{"formula": "cesium lanthanum cadmium nitride (CsLaCdN2)", "sg": "Cmc2_1", "xc": "PBEsol", "bulk modulus [GPa]": 56}
{"formula": "PbMg5Te2Se4", "sg": "Cm", "xc": "r2SCAN", "remark": "doubtful", "hole mass (harmonic mean over directions) [m_e]": 1.590}
{"formula": "intermetallic Zr4Ni3PdSn4", "sg": "P-43m", "xc": "r2SCAN", "energy of formation [eV/atom]": -0.78}
{"formula": "Ba2TiSnO6", "sg": "P4/mmm", "xc": "r2SCANh", "computed band gap [eV]": 3.06}
{"formula": "tetragonal PbO", "case": "free-standing 2D crystal, 2L", "xc": "HSE06@PBE", "computed band gap [eV]": 2.86, "expt.": "bulk PbO (α-PbO litharge, tetragonal, P4/nmm): band gap = 1.92 eV"}
{"formula": "(010)-oriented SbPO4 surface", "sg": "P2_1/m", "case": "film 18.2 angstroms in thickness", "xc": "PBEsol", "ionization energy [eV]": 6.79}
{"formula": "Cu", "sg": "Fm-3m", "xc": "PBEsol+D3(BJ)", "density of states within about 0.2 eV of the Fermi level [states/eV per atom]": 0.298, "mean Fermi velocity [10⁵ m/s]": 10.94}
{"formula": "ilmenite-type ZnTiO3", "sg": "R-3", "case": "(0001) surface, 4.6 Å film", "xc": "r2SCAN", "ionization energy [eV]": 6.25}
{"formula": "(11-20)-oriented Ga2NP surface", "sg": "P3m1", "case": "film 7.0 angstroms in thickness", "xc": "PBE", "remark": "doubtful: it includes the strain energy of another functional's geometry", "surface energy [J/m2]": 0.33}
{"formula": "intermetallic MgAg", "sg": "R-3m", "xc": "MACE-MPA-0 (machine-learned potential)", "volume [Å³/atom]": 18.5, "expt.": "MgAg (Pm-3m): volume = 18.00 Å³/atom (diffraction)"}
{"formula": "chromium molybdenum silicide (Cr2MoSi)", "sg": "Ama2", "xc": "r2SCAN", "remark": "doubtful: it includes the strain energy of another functional's geometry", "energy of formation [eV/atom]": -0.14}
{"formula": "(010)-oriented intermetallic TiTaAl4 surface", "sg": "Amm2", "case": "film 5.9 angstroms in thickness", "xc": "PBE", "density of states within about 0.2 eV of the Fermi level [states/eV per atom]": 0.640}
{"formula": "wurtzite CdS", "sg": "P6_3mc", "case": "As_S center, 1-in-18 replacement", "xc": "PBE", "lattice constant a [Å]": 4.201, "lattice constant c [Å]": 6.899, "mean distance from the doped site to its 4 nearest neighbours [Å]": 2.632, "change in volume per atom [%]": 0.741}
{"formula": "magnesium tantalum niobium oxide (MgTaNbO6)", "sg": "P4_2nm", "case": "Ta_Nb⁰ center, supercell size: 36 atoms, reference: pure elements", "xc": "PW91", "remark": "doubtful: it includes the strain energy of another functional's geometry", "defect formation energy [eV]": -0.81}
{"formula": "(10-10)-oriented wurtzite BP surface", "case": "film 5.5 angstroms in thickness", "xc": "PBE", "electron affinity [eV]": 4.56}
{"formula": "vanadium molybdenum germanide (VMoGe4)", "sg": "P2_1/m", "case": "(010) facet, film 5.2 angstroms in thickness", "xc": "PBE", "density of states within about 0.2 eV of the Fermi level [states/eV per atom]": 0.951}
{"formula": "In3GaSb3N", "sg": "Pm", "xc": "PBEsol", "volume [Å³/atom]": 27.2}
{"formula": "(110)-oriented intermetallic VPtNi surface", "sg": "Pmmm", "case": "film 8.5 angstroms in thickness", "xc": "PBE", "work function [eV]": 4.84}
{"formula": "Ti2HfCN2", "sg": "Imm2", "case": "Mo_Ti center (site 1 of 2), 1-in-10 replacement", "xc": "r2SCAN", "density of states within about 0.4 eV of the Fermi level [states/eV per atom]": 0.322}
{"formula": "(001)-oriented rutile-type ZrO2 surface", "sg": "P4_2/mnm", "case": "film 8.1 angstroms in thickness", "xc": "HSE06@PBE", "electron affinity [eV]": 1.42, "expt.": "ZrO2 (phase not stated): electron affinity = 2.5 eV"}
{"formula": "Ca3PI3", "sg": "Pm-3m", "case": "Vac_P⁰ center, simulation box of 28 atoms", "xc": "LDA", "computed widest gap near the Fermi level [eV]": 1.651, "computed gap between filled and empty levels [eV]": 0.000}
{"formula": "(010)-oriented chalcostibite CuSbS2 surface", "case": "film 5.7 angstroms in thickness", "xc": "PBE+D3", "remark": "doubtful: it includes the strain energy of another functional's geometry", "surface energy [J/m2]": 0.53}
{"formula": "ZrSn2SiO8", "sg": "Cm", "xc": "PBE", "density [g/cm³]": 2.479, "mean distance to the nearest neighbour [Å]": 1.811, "lattice constant a [Å]": 14.20, "lattice constant b [Å]": 6.024, "lattice constant c [Å]": 10.36, "β of the conventional cell [°]": 132.9}
{"formula": "magnesium zinc oxide (Mg2ZnO3)", "sg": "Immm", "case": "(001) facet, film 13.6 angstroms in thickness", "xc": "PBE", "surface energy [J/m2]": 2.00}
{"formula": "indium sulfide (InS)", "sg": "P-6m2", "xc": "PBE+D3(BJ)", "energy of formation [eV/atom]": -0.61, "expt.": "InS (Pnnm): formation enthalpy = -33 kcal/mol (298 K)"}
{"formula": "zirconium nitride (ZrN)", "case": "(10-10) thin film, t ≈ 8 Å, outermost Zr atoms replaced with V", "xc": "PBE", "density of states within about 0.2 eV of the Fermi level [states/eV per atom]": 0.602, "spin polarisation near the Fermi level [%]": 42.11, "largest spin moment on one atom [μB]": 0.662}
{"formula": "ordered MnSe0.5Te0.5", "sg": "P4mm", "case": "free-standing 2D crystal, 2L", "xc": "LDA", "remark": "doubtful", "work function [eV]": 4.15}
{"formula": "ordered ZnSe0.5Te0.5", "sg": "P3m1", "xc": "SevenNet-0 (machine-learned potential)", "energy of formation [eV/atom]": -0.58}
{"formula": "Cs2TeCl6", "sg": "Fm-3m", "xc": "PBE", "remark": "doubtful: it includes the strain energy of another functional's geometry", "energy of formation [eV/atom]": -1.30}
{"formula": "(010)-oriented ordered Ga0.5Al0.5Sb surface", "sg": "Pmc2_1", "case": "film 22.5 angstroms in thickness", "xc": "r2SCAN", "surface energy [J/m2]": 0.57}
{"formula": "Ag2Bi2TeSCl4", "sg": "Amm2", "xc": "SevenNet-l3i5+D3(BJ) (machine-learned potential)", "remark": "doubtful: the cell and its end members may not have kept one structure", "energy of mixing from AgBiSCl2 and AgBiTeCl2 in the Cmcm structure [meV/atom]": -7.629}
{"formula": "aluminum vanadium selenide (AlVSe4)", "sg": "P2/m", "xc": "PBE+D3(BJ)", "density of states within about 0.2 eV of the Fermi level [states/eV per atom]": 0.455, "spin polarisation near the Fermi level [%]": 39.36, "largest spin moment on one atom [μB]": 0.536}